Simulation summary

PBEsol run on Hg₂ZnSSe₂ (Cmc2₁, #36) finished: frequency of the lowest Γ-point optical mode (negative values denote imaginary frequencies) = 25.01 cm⁻¹, lattice thermal conductivity (κxx + κyy + κzz)/3 at 300 K = 1.133 W/(m·K), κl,avg (300 K, no isotope scattering) = 1.139 W/(m·K)
MACE-MPA-0 (machine-learned potential) run on Al₂In₂PSb₃ (R3m, #160) finished: frequency of the lowest Γ-point optical mode (negative values denote imaginary frequencies) = 30.22 cm⁻¹
LDA run on Cu5Sn (P2/m) finished: theoretical bandgap energy = 0.0 eV [experimental value: Cu5Sn (phase not stated): band gap 0 eV (metallic, no gap)]
r²SCAN run on Zn₄Cd₂SeS₅ (P1, #1), +3% uniaxial strain parallel to [001] finished: cell length a = 6.765 Å, cell parameter along the b axis = 6.817 Å, unit-cell edge length c = 7.068 Å, density = 4.546 g/cm³, nearest-neighbor distance averaged over all atoms = 2.382 Å, shortest S–neighbor distance in the first coordination shell = 2.325 Å
PBEsol run on Sc-Mn-Fe-Co compound ScMnFeCo₃ (R3m, #160) finished: volume per atom = 12 Å3/atom
r²SCAN run on GaLiSeS (I2₁2₁2₁, #24), +1.5% isotropic strain within the (001) plane finished: theoretical bandgap energy = 3.1 eV
r2SCANh run on Ga3Al2N5 (I-4m2), at 2 GPa finished: theoretical bandgap energy = 3.8 eV [experimental value: Al0.4Ga0.6N (alloy, wurtzite, P63mc): band gap 4.22 eV (film, 295 K, optical transmission)]
vdW-DF-cx run on LuSr₂PO₆ (Fm3̄m, #225), initial structure: R3̄ finished: volume per atom = 12 Å3/atom
r²SCAN run on Zn₂Cd₂S₃Te (P3m1, #156), constrained to the Mg₂Zn₂S₃Te lattice (remark: without LO-TO splitting) finished: highest Γ-point phonon frequency = 344 cm⁻¹
HSE06 run on BeHg₄S₄Se (R3m, #160) finished: theoretical Eg (direct) = 0.792 eV, harmonic mean of the directional hole effective masses = 0.218 m_0
LDA run on cesium potassium lanthanum oxide CsKLa₂O₄ (P6̄m2, #187) (remark: doubtful: it includes the strain energy of another functional's geometry) finished: formation enthalpy = -2.9 eV/atom
MACE-MPA-0 (machine-learned potential) run on PtNi (R-3m) finished: frequency of the lowest Γ-point optical mode (negative values denote imaginary frequencies) = 118.7 cm⁻¹
revTPSS run on CsCl-type CdO finished: volume per atom = 12 Å3/atom [experimental value: CdO (Fm-3m): volume 12.95 Å³/atom (diffraction)]
r2SCAN+D3(BJ)-ATM run on potassium calcium bismuth arsenide K₂Ca₂BiAs (P4mm, #99) (remark: doubtful) finished: harmonic mean of the directional hole effective masses = 1.861 m_0
LDA run on Ca₃BPO₃ (P6₃/mmc, #194) (remark: doubtful) finished: electron effective mass = 0.30 m_0
r2SCAN+D3(BJ) run on CuC₂NH₂I (P1̄, #2) finished: volume per atom = 15 Å3/atom
SOGGA11 run on Sn₂GeSe₃ (P3m1, #156), -0.8% isotropic strain within the (112̄0) plane (remark: doubtful: differences from other cells or methods may come from unequal k-meshes, smearings or other settings; without LO-TO splitting) finished: highest Γ-point phonon frequency = 184 cm⁻¹
MACE-MPA-0 (machine-learned potential) run on ZrGe2 (Cmcm) (remark: without LO-TO splitting) finished: highest Γ-point phonon frequency = 246 cm⁻¹
PET-OMat-S+D3(BJ) (machine-learned potential) run on Bi₇SbSe₁₂ (Pm, #6) finished: volume per atom = 27 Å3/atom
LDA+U run on Zn₄S₂SeTe (R3m, #160) finished: theoretical bandgap energy = 0.5 eV
r²SCAN run on 10H-SiC (P3m1), +1% uniaxial strain along [0001] finished: cell length a = 3.076 Å, unit-cell edge length c = 25.43 Å, density = 3.195 g/cm³, nearest-neighbor distance averaged over all atoms = 1.887 Å, shortest Si–neighbor distance in the first coordination shell = 1.886 Å, d_max from Si to its first coordination shell = 1.909 Å [experimental value: unstrained SiC (10H, P3m1): a = 3.08, c = 25.18 Å; unstrained SiC (6H, P63mc): density 3210 kg/m³ (300 K)]
LDA run on HfGeS₂ (R3̄m, #166) finished: average DOS within approximately ±0.2 eV of the Fermi level = 0.412 states/eV per atom, average Fermi velocity = 6.820 10⁵ m/s
rev-vdW-DF2 run on Hf2ZrS2Se4 (C2/m) finished: formation enthalpy = -1.5 eV/atom
GFN1-xTB (tight binding) run on silver silicide Ag₇Si (Fm3̄m, #225) finished: vL (polycrystal) = 3.974 km/s, polycrystalline transverse sound velocity = 1.449 km/s, Debye temperature derived from elastic moduli = 185.7 K